Crystal & Symmetry & System & lab value & Theory & Remark & Result \\
\hline
BiScAl$_2$O$_6$ & R3 & neutral lithium at an interstitial site, calculated in a cell of 40 atoms & - & PBE+rVV10L & doubtful & net spin moment of the cell 0.314 μB; largest spin moment on one atom 0.038 μB \\
InAlO$_3$ & R3c & - & - & DFT-PBEsol & without LO-TO splitting & highest zone-center phonon 677 cm⁻¹ \\
BiIn$_2$SbTe$_6$ & - & nanosheet & - & DFT-HSE06 & doubtful & electron affinity 5.1 eV \\
(11$\bar{2}$0) B$_2$NP surface & R3m & slab thickness = 5.8 Å & - & DFT-PBEsol & - & ionization energy 5.4 eV \\
Cu2AlGaO4 & P-3m1 & neutral Ga-on-Al antisite, 32-atom cell, from the pure elements & - & MS2 & doubtful: it includes the strain energy of another functional's geometry & formation energy 3.0 eV \\
HfSeTe & P3m1 & nanosheet, 4 layers thick & - & PBE+D3(BJ) & doubtful & work function 4.8 eV \\
B-Ta$_2$O$_5$ & - & - & Ta2O5 (phase not stated): band gap = 4.0 eV (approximate) & HSE06@PBE & - & calculated widest gap near the Fermi level 4.973 eV; calculated gap between filled and empty levels 4.973 eV \\
HfGe$_5$N$_8$ & I$\bar{4}$ & neutral nitrogen monovacancy (next to 3 Ge), pure-element reservoirs, 28-atom supercell & - & DFT-PBEsol & - & formation energy 2.5 eV \\
delta-WN & P-6m2 & (11-20) surface, 14.2 Å film & - & DFT-PBEsol & - & surface energy 2.1 J/m² \\
(010) TiNbMo$_2$ surface & Imm2 & slab thickness = 4.4 Å & - & DFT-PBEsol & - & surface energy 2.6 J/m² \\
(100) LaBiOSe$_2$ surface & P4/nmm & slab thickness = 8.2 Å & - & HSE06@PBE & - & calculated band gap 1.5 eV \\
(010) marcasite-type CrSb$_2$ surface & - & slab thickness = 16.9 Å & - & DFT (LDA) & doubtful: it includes the strain energy of another functional's geometry & surface energy 1.2 J/m² \\
LiBiO3 & R-3c & (11-20) surface, 10.8 Å film & - & HSE06@PBE & - & electron affinity 7.5 eV \\
(10$\bar{1}$0) ScIn$_2$Al$_3$N$_6$ surface & P31m & slab thickness = 4.9 Å & - & DFT-PBEsol & - & calculated smallest direct gap 1.111 eV \\
CrZrO$_3$ & Pnma & oxygen-site nitrogen (2-fold site), x_N = 4.17% & - & DFT-r2SCAN & not the ground state & lattice constant a 5.335 Å; lattice constant b 8.974 Å; lattice constant c 4.878 Å; mean distance from the doped site to its 2 nearest neighbours 2.082 Å; change in volume per atom -2.177 % \\
Al$_2$Ga$_2$PAs$_2$Sb & Cm & - & - & DFT-PBEsol & - & electron effective mass 0.09 electron masses \\
cinnabar (HgS) & - & - & band gap = 2.0 eV (α (cinnabar, hexagonal)) & DFT-r2SCAN & - & calculated widest gap near the Fermi level 1.876 eV; calculated gap between filled and empty levels 1.876 eV \\
W$_3$MoS$_2$Se$_6$ & Cm & neutral molybdenum self-interstitial, calculated in a cell of 24 atoms & - & rev-vdW-DF2 & - & largest shift of a host atom 1.038 Å \\
ordered Sc$_{0.5}$In$_{0.5}$N & - & film with its surfaces parallel to the (11$\bar{2}$0) planes, t ≈ 7 Å, outermost Sc atoms replaced with Al & - & DFT-PBE & - & electron affinity 4.2 eV \\
(110) TiRuNiAl surface & P4mm & slab thickness = 8.6 Å & - & DFT-PBEsol & - & mean distance to the nearest neighbour 2.492 Å; distance between the film's outermost nuclei 6.603 Å; shortest distance between two atoms 2.426 Å \\
ZrSSe & P3m1 & sheet, 1 layer & - & PBE+D3(BJ) & - & ionization energy 5.8 eV \\
AuAlTe$_2$ & R3m & - & - & revPBE+D3(BJ) & doubtful: it includes the strain energy of another functional's geometry & formation energy 0.0 eV per atom \\
(010) SnSi$_2$Ge$_3$ surface & Imm2 & 12.3 Å film with H-terminated surfaces & - & DFT-PBE & - & distance between the film's outermost nuclei other than H 10.41 Å; shortest distance between two atoms other than H 2.414 Å \\
Ni$_6$In$_2$BiSb & P2 & neutral nickel monovacancy (next to 2 Bi, 3 In, 5 Ni and 1 Sb), calculated in a cell of 30 atoms & - & DFT-r2SCAN & - & density of states within about 0.4 eV of the Fermi level 0.572 states/eV per atom \\
Mg$_3$Sb$_2$P$_4$ & P$\bar{4}$3m & neutral antimony monovacancy (site 2 of 2), calculated in a cell of 36 atoms & - & DFT-PBEsol & - & density of states within about 0.4 eV of the Fermi level 0.193 states/eV per atom \\
(11$\bar{2}$0) RuRh surface & P$\bar{6}$m2 & slab thickness = 8.1 Å & - & RPBE & - & work function 4.4 eV \\
θ-TaN & - & - & volume = 10.78 Å³/atom (diffraction) & PET-OMAD-S (machine-learned potential) & - & volume 11 Å³ per atom \\
Pt$_3$SeS$_5$ & P3m1 & platinum-site iron (site 2 of 3), x_Fe = 8.33% & - & rev-vdW-DF2 & - & density of states within about 0.4 eV of the Fermi level 0.210 states/eV per atom; spin polarisation near the Fermi level -26.91 %; net spin moment of the cell 1.241 μB; largest spin moment on one atom 1.119 μB \\
TiMoSSe$_3$ & P3m1 & selenium-site phosphorus (site 1 of 3), site fraction 1/12 & - & PBE+D3(BJ) & - & density of states within about 0.4 eV of the Fermi level 0.298 states/eV per atom \\
Hf$_3$C$_2$N & I4/mmm & - & - & DFT-PBEsol & - & lowest optical phonon at the zone centre (negative if imaginary) 137.2 cm⁻¹ \\
LaOF & F-43m & (110) surface, 8.2 Å film & - & DFT-PBE & - & surface energy 0.6 J/m² \\
PbSnBr$_4$ & C2/m & nanosheet, 1L nanosheet & - & DFT (LDA) & - & electron affinity 4.6 eV \\